First-principles data

- Ce2FeGe4 (space group Amm2), +2% uniaxial strain along [100]: PBEsol density of states within about 0.2 eV of the Fermi energy 1.548 states/eV per atom, spin polarisation near the Fermi level -22.00 %, largest local spin magnetic moment μ_spin 0.946 μ_B, strain energy 3.925 meV atom⁻¹, uniaxial stress σ (positive in tension) 3.169 GPa
- CaReF₆ (calcium rhenium fluoride) (space group R3̄), -0.8% [0001] uniaxial strain: PBEsol (remark: doubtful: the cell may not be fully relaxed) absorption edge at α = 10 μm⁻¹ 5.678 eV, optical reflectivity at a wavelength of 589 nm 4.106 %, 589 nm refractive index 1.508, 193 nm refractive index 1.557, imaginary refractive index (193 nm) 0.918
- PdCu4 (space group Immm): HSE06 theoretical band gap 0.00 eV
- β-AlCuO₂: PBEsol (remark: doubtful) hole effective mass (harmonic mean over directions) 6.141 m₀; vs lab value: AlCuO2 (delafossite 3R, R-3m): hole mass = 0.6 m_e (single crystal, in the basal plane, 300 K, ARPES)
- P₃S₂Se₂ (space group C2/m): r²SCAN average distance from the P site to its 6 nearest neighbors 2.662 Å
- LaNiAs2 (space group P4/nmm), +2% biaxial strain in the (001) plane: PBEsol mean atomic volume 20.0 Å³ per atom
- Cu4AgGa (space group Cmmm): LDA (VWN) density of states within about 0.2 eV of the Fermi energy 0.299 states/eV per atom
- HfSn₅N₈ (hafnium tin nitride) (space group R3̄m): AM05 electron effective mass 0.12 m₀
- Se₃Ta₄TeZr₄ (space group I4mm): r2SCAN+D3(BJ) bulk modulus B_0 76 GPa
- Pb₃SnSe₄ (lead tin selenide) (space group I4/mmm): MACE-MPA-0 (machine-learned potential) mean atomic volume 29.6 Å³ per atom
- PdTa₂O₆ (palladium tantalum oxide) (space group P4₂/mnm): EV93 (remark: doubtful: a missing or small moment may come from starting with too little spin, or none) density of states within about 0.4 eV of the Fermi energy 0.484 states/eV per atom
- chalcopyrite CuGaSe₂, strained +1.2% in shear between [110] and [001]: HSE06 ⟨d_NN⟩ 2.427 Å, smallest first-neighbour distance of copper 2.436 Å, first-shell Cu bond distance (max.) 2.439 Å
- Hf2Ti2NbN5 (space group R-3m), -1.2% biaxial strain in the (0001) plane: r2SCAN+SOC density of states within about 0.2 eV of the Fermi energy 0.341 states/eV per atom
- In₂Sc₃GaN₆ (indium scandium gallium nitride) (space group Pm): GW (G0W0 from r2SCAN) theoretical band gap 2.31 eV
- Pd₆Cu₂B (palladium copper boride) (space group Fm3̄m): LDA density of states within about 0.2 eV of the Fermi energy 0.661 states/eV per atom
- Ba₂MgO₆Se (space group Fm3̄m): LDA G_Hill 87.06 GPa, E_VRH 216.9 GPa, C11 220.8 GPa, C12 102.7 GPa, C44 113.0 GPa
- As4Se5 (space group P21/m): HSE06+D3 mass density 4.407 g/cc, ⟨d_NN⟩ 2.381 Å, unit-cell edge length a 7.612 Å, b 8.381 Å, c 8.372 Å, angle between the a and c axes of the conventional cell 101.5 °
- MnAgIn₂Te₄ (manganese silver indium telluride) (space group I4̄2m), (001)-plane biaxial strain: -3%: HSE06 total magnetic moment per atom 0.52 μB/atom
- C₇Si₄Ti₃ (space group R3m), at 4.5 GPa: HSE06 theoretical minimum direct band gap 1.962 eV, median energy of optical excitations 5.040 eV
- MgMn4S4Te (space group I-4m2): HSE06 theoretical band gap 1.50 eV
- LaFCl2 (space group P63/mmc), +0.8% biaxial strain in the (0001) plane: SevenNet-l3i5+D3(BJ) (machine-learned potential) mean atomic volume 24.2 Å³ per atom
- As₂SbSc₄Se (space group P2/m): PET-OMat-S (machine-learned potential) bulk modulus B_0 77 GPa
- Mn-Al compound Mn₅Al (space group Cmmm): PBEsol ΔE_f -0.12 eV/atom
- SrAu4In2 (space group I4/mmm): r²SCAN ΔE_f -0.50 eV/atom
- MgSSeZn (space group Pm), (001)-plane biaxial strain: +1.6%: r²SCAN theoretical band gap 2.58 eV
- Bi₄Te₃ (bismuth telluride) (space group R3̄m): rev-vdW-DF2 mean atomic volume 35.0 Å³ per atom
- MnVSe₃ (manganese vanadium selenide) (space group P2₁/m), (001)-plane biaxial strain: +0.75%: HSE12s theoretical band gap 0.00 eV
- Co-Cu compound Co₄Cu₃ (space group I4/mmm), lattice parameters set to Co₄Pt₃ values: MACE-MPA-0 (machine-learned potential) C44 66.72 GPa, ν_VRH 0.250, longitudinal sound speed in the polycrystalline material 4.188 km/s, aggregate shear-wave velocity V_S 2.419 km/s, Debye temperature (elastic) 338.2 K
- Cd₂Cl₁₂Ir₂KRb (space group C2), -1% [100] uniaxial strain: PBEsol mean atomic volume 28.3 Å³ per atom
- Pt-Ag-Cu-Al compound Pt₂AgCuAl₆ (space group P3m1): rSCAN density of states within about 0.2 eV of the Fermi energy 0.187 states/eV per atom
- alpha-B (space group R3̄m), +1.6% [112̄0] uniaxial strain: PBEsol theoretical minimum direct band gap 1.784 eV; vs lab value: B (amorphous): smallest direct gap = 2.08 eV (298 K, onset of direct absorption, tentative assignment, 0.37 um film, optical absorption)
- Sr4P2ClI (space group R-3m): vdW-DF3-opt2 theoretical band gap 1.52 eV